Within HSE, GaBF4 in I-42m is found to have a lattice constant a of 5.310 Å, a lattice constant c of 6.904 Å, a density of 2.671 g/cm³ and a mean distance to the nearest neighbour of 1.626 Å.
Within r²SCAN, orthorhombic perovskite lanthanum gallate ((001) in-plane biaxial strain of +0.75%) is found to have a lattice constant a of 5.542 Å, a lattice constant b of 7.841 Å, a lattice constant c of 5.490 Å, a density of 7.145 g/cm³, a mean distance to the nearest neighbour of 2.069 Å and a shortest distance from Ga to its first shell of neighbours of 1.978 Å. In the lab, LaGaO3 (perovskite, Pnma) shows a = 3.875 Å (on the paper's own axes). In the lab, unstrained LaGaO3 (perovskite, Pnma) shows a density of 7.208 g/cm³ (from unit-cell volume).
Within GGA-PBEsol, GaAl2N3 in Imm2 is found to have a lattice constant a of 3.127 Å, a lattice constant b of 9.376 Å, a lattice constant c of 4.415 Å, a density of 4.252 g/cm³ and a mean distance to the nearest neighbour of 1.901 Å.
Within r²SCAN+rVV10, TiZr2S3Se3 in P3m1 is found to have a lattice constant a of 3.656 Å, a lattice constant c of 17.94 Å, a density of 4.504 g/cm³ and a mean distance to the nearest neighbour of 2.562 Å.
NaSi in P3m1 was studied in r²SCAN+D3(BJ), where its lattice constant a equals 3.826 Å, its lattice constant c equals 8.004 Å, its density equals 1.671 g/cm³ and its mean distance to the nearest neighbour equals 2.656 Å.
Within r²SCAN, Sr2Ni2OSe2F2 in I4/mmm (12 GPa) is found to have a lattice constant a of 3.934 Å, a lattice constant c of 16.45 Å, a density of 6.581 g/cm³, a mean distance to the nearest neighbour of 2.280 Å and a mean distance from the Ni site to its 2 nearest neighbours of 1.967 Å.
MnGa4 in Im-3m was studied in r²SCAN, where its lattice constant a equals 5.572 Å, its density equals 6.409 g/cm³, its mean distance to the nearest neighbour equals 2.413 Å, its shortest distance from Ga to its first shell of neighbours equals 2.413 Å and its longest distance from Ga to its first shell of neighbours equals 2.413 Å. Experimentally, MnGa4 (Im-3m) has a = 5.596 Å (cubic PtHg4 type, 300 K, powder X-ray diffraction).
Within r²SCAN, BaLaF5 in C2/c is found to have a lattice constant a of 4.532 Å, a lattice constant b of 16.77 Å, a lattice constant c of 6.095 Å, a density of 5.330 g/cm³, a mean distance to the nearest neighbour of 2.458 Å and a β of the conventional cell of 92.69 °.